Calculated properties

Compound & Symmetry & System & Theory & Remark & Volume [Å³/atom] & experimental value \\
\hline
Y$_2$AuPd$_3$ & #99 & ε_[100] = +1%, uniaxial & r2SCAN meta-GGA & - & 20 & - \\
21R-carborundum & - & ε_[1$\bar{1}$00] = -1%, uniaxial & Tersoff (force field) & - & 10 & unstrained SiC (P3m1): volume = 10.33 Å³/atom (diffraction) \\
Al4NPAs2 & P-4m2 & - & GFN1-xTB (tight binding) & - & 19 & - \\
In$_2$Sc$_3$BN$_6$ & #6 & - & MACE-MPA-0+D3(BJ) (machine-learned potential) & - & 12 & - \\
Pb$_2$SiGe$_2$ & #8 & ε_[100] = +1%, uniaxial & PET-MAD-S 1.6 (machine-learned potential) & - & 29 & - \\
C$_4$H$_{15}$B$_{11}$Br$_6$Sn & #2 & - & r2SCAN+D3(BJ) & - & 13 & - \\
Ge$_3$Si & #11 & - & CHGNet 0.3.0 (machine-learned potential) & - & 23 & - \\
TaNb & #25 & - & MS1 & - & 18 & - \\
simple cubic arsenic & - & - & r2SCAN meta-GGA & - & 20 & As (R-3m): volume = 21.53 Å³/atom (diffraction) \\
yttrium heptatantalate & #188 & - & r2SCAN meta-GGA & - & 12 & - \\
Ba2AuN & R3m & - & B1WC & - & 27 & - \\
NbSn$_2$ & #70 & external pressure of 1 GPa & DFT (PBEsol) & - & 22 & NbSn2 (Fddd) at ambient pressure: volume = 22.12 Å³/atom (diffraction) \\
Ti$_3$ZrS$_3$Se$_5$ & #8 & - & r2SCAN+D3(BJ) & - & 22 & - \\
Ga4SnSb2Te & Fmm2 & I-42m order & PET-MAD-S 1.6 (machine-learned potential) & - & 30 & - \\
VAg6In & P4/mmm & - & DFT (PBEsol) & not the ground state & 17 & - \\
IrRhIn4 & P4/mmm & - & PET-OMAD-S (machine-learned potential) & - & 21 & - \\
Pt5CuP & P4/mmm & +1.2% uniaxial strain along [100] & PET-MAD-S 1.6 (machine-learned potential) & - & 15 & - \\
Na2UBr6 & Fm-3m & - & DFT (PBEsol) & - & 33 & Na2UBr6 (P-3m1): volume = 33.07 Å³/atom (diffraction) \\
Cr$_3$Ge & #223 & - & PET-OMAD-S (machine-learned potential) & - & 12 & - \\
Hg$_5$S$_2$Te$_3$ & #119 & - & DFT (PBEsol) & - & 31 & - \\
Ti7Ge4 & R-3m & - & DFT (PBEsol) & - & 16 & - \\
IrCo5Al6 & Cmmm & - & SevenNet-l3i5 (machine-learned potential) & - & 12 & - \\
SrPtCl$_6$ & #166 & - & HSE06+D3 & doubtful: it relaxed to a cell whose proportions differ from the given one's by over 8% & 28 & - \\
Cr$_5$Si & #65 & - & DFT (PBEsol) & - & 11 & - \\
Ca$_3$CoO & #221 & ↑↑ spin arrangement & r2SCAN meta-GGA & - & 22 & - \\
Sr$_6$TeS$_4$Se & #12 & external pressure of 2 GPa & r2SCAN meta-GGA & - & 29 & - \\
TiPt$_7$ & #139 & (001) biaxial strain, ε = +0.5% & r2SCAN meta-GGA & - & 15 & - \\
Pb$_2$Mg$_2$SSe$_3$ & #99 & (110) biaxial strain, ε = -1.5% & PET-OMat-S (machine-learned potential) & - & 25 & - \\
AgIn$_6$Bi & #123 & - & DFT (PBEsol) & - & 25 & - \\
Ga$_4$SSe$_3$Te$_2$ & #160 & - & rev-vdW-DF2 & - & 23 & - \\
Fe$_2$Co$_7$ & #189 & - & r2SCAN meta-GGA & - & 11 & - \\
elemental sulfur & #67 & - & r2SCAN+D3(BJ)+SOC & - & 24 & S (Fddd): volume = 25.76 Å³/atom (298 K, diffraction) \\